cubic ZrBaO3 was studied in r2SCAN, where its V/N equals 14.9 Å3/atom. When it is measured, the volume is 14.73 Å³/atom (diffraction). AlPS4 (space group P-42c, #112) was studied in PET-MAD-S 1.6+D3(BJ) (machine-learned potential) (remark: without LO-TO splitting), where its top zone-centre optical mode equals 591 cm⁻¹.